Calculated properties

Compound; Symmetry; experiment; Functional; Result
Fr2CuO2; I4/mmm; -; r2SCAN+rVV10; atomic volume 26.6 A^3/atom
Nb2Mo3; P4/mmm; -; r2SCAN meta-GGA; "Bader partial charge averaged over Nb sites 0.59 e; Bader partial charge averaged over Mo sites -0.39 e"
Mn2P; Pnma; Mn2P (P-62m): volume 12.26 Å³/atom (diffraction); r2SCAN meta-GGA; atomic volume 12.0 A^3/atom
PbBi4S7; Cm; -; r2SCAN+rVV10 shifted to the HSE06 gap; "long-wavelength refractive index 3.51; optical dielectric constant 12.3; index of refraction at 589 nm 4.49; birefringence Δn at long wavelengths 0.390; birefringence value (Δn) at λ = 589 nm 0.942; direct absorption onset at α = 1 μm⁻¹ 1.84 eV"
UCoGa5; P4/mmm; -; r2SCAN meta-GGA; "L* (CIELAB colour) 79; a* 1; CIELAB b* (+ yellow, − blue) -2; C*_ab 2"
BaPdPtGa5; Imm2; -; r2SCAN meta-GGA; "Bader partial charge averaged over Ba sites 1.26 e; Bader partial charge averaged over Pd sites -0.98 e; Bader partial charge averaged over Pt sites -1.41 e; Bader partial charge averaged over Ga sites 0.23 e"
La8CoRh2Au; P2/m; -; r2SCAN meta-GGA; "mean Bader atomic volume of lanthanum 29.6 Å^3; mean Bader atomic volume of cobalt 29.3 Å^3; mean Bader atomic volume of rhodium 36.0 Å^3; mean Bader atomic volume of gold 42.5 Å^3"
Ca3LaSe4; Cmmm; -; r2SCAN+rVV10; "main component V_zz of the EFG tensor at La -0.67 ×10²¹ V/m²; η of the EFG at La 0.45; magnitude of C_Q(La) 3.36 MHz; highest nuclear quadrupole resonance frequency of lanthanum 0.705 MHz"
TaV8W3; P3m1; -; r2SCAN meta-GGA; "bare intraband plasma frequency ħω_p 3.31 eV; minimum unscreened ħω_p over polarizations 2.74 eV; energy of the lowest plasmon mode 22.81 eV; fraction of incident sunlight absorbed by an opaque specimen 40 %; VLT (10 nm film) 11 %; hyperbolic window width 0.00 eV"
Y2In2Al; C2/m; -; r2SCAN meta-GGA; "NN In–Al separation 2.74 Å; NN Y–In separation 3.15 Å"
Al5As2PSe3; Pmm2; -; r2SCAN meta-GGA; "density of states effective mass for electrons 0.60 m_0; effective DOS N_c (T = 300 K) 1.2e+19 cm⁻³; energy separation to the next conduction band 0.12 eV; effective hole mass 1.1 m_0; valence band DOS mass 2.6 m_0; effective DOS N_v (T = 300 K) 1e+20 cm⁻³"
Sc3CuGa2; P4/mmm; -; r2SCAN meta-GGA; "Bader partial charge averaged over Sc sites 1.43 e; Bader partial charge averaged over Cu sites -1.46 e; Bader partial charge averaged over Ga sites -1.42 e"